| Crystal | Space group | System | Theory | Remark | Result | experimental value |
|---|---|---|---|---|---|---|
| trigonal Hf2ZrSSe5 | #156 | uniaxial [11-20] strain of -0.5% | r2SCAN+rVV10 | - | unit-cell parameter a 3.744 Å; c 18.45 Å; mass density 6.507 g/cm3; average nearest-neighbor distance 2.645 Å; minimum first-shell distance around Se 2.664 Å; longest center-to-vertex distance in the Se coordination polyhedron 2.700 Å | - |
| tetragonal ordered Mg0.6Zn0.4Te | #119 | uniaxial [001] strain of +2.25% | HSE06 | - | calculated E_gap 2.59 eV | - |
| orthorhombic TiW2C2Si | #38 | - | r2SCAN+SOC | - | N(E) within ~0.2 eV of EF 0.600 states/eV per atom | - |
| tetragonal SnInMg2Sr | #107 | strained +3.6% in shear between [110] and [001] | HSE06 | - | lowest ω_opt(Γ) (< 0 if imaginary) 72.35 cm⁻¹ | - |
| rhombohedral Mg2PH | #166 | - | PET-OMat-S (machine-learned potential) | doubtful: it relaxed to a cell whose proportions differ from the given one's by over 8% | average volume per atom 15.3 Å³ per atom | - |
| tetragonal zircon bismuth vanadium tetraoxide | - | - | HSE06 | doubtful: it includes the strain energy of another functional's geometry | formation enthalpy -1.97 eV/atom | - |
| tetragonal TiBaN2 | #122 | - | r²SCAN | - | ⟨ε∞⟩ 6.963; isotropically averaged refractive index n(λ → ∞) 2.639; extraordinary minus ordinary refractive index -0.129 | - |
| tetragonal ZnSrCaN2 | #107 | - | PBEsol | - | elastic stiffness coefficient c33 202.6 GPa; elastic stiffness coefficient c44 24.19 GPa; νH 0.279; aggregate compressional wave velocity VP 5.579 km s⁻¹; polycrystalline shear wave velocity 3.091 km s⁻¹; Debye characteristic temperature from elastic data 396.6 K | - |
| Ag2InGaSeTe3 | P1 | at 4 GPa | r²SCAN | doubtful: this method may have relaxed the cell to another structure than the given one | calculated min. direct gap 1.024 eV | - |
| beta-ZrBaP2O8 | - | - | r²SCAN | - | average volume per atom 15.1 Å³ per atom | - |
| fluorite-type nickel disilicide | - | under biaxial strain of +1.5% in the (110) plane | PBEsol | - | average volume per atom 13.3 Å³ per atom | unstrained NiSi2 (Fm-3m): volume 13.17 Å³/atom (diffraction) |
| monoclinic ordered Mg0.25Zn0.75GeO3 | #5 | - | rMS-RPBEl | - | calculated E_gap 2.50 eV | - |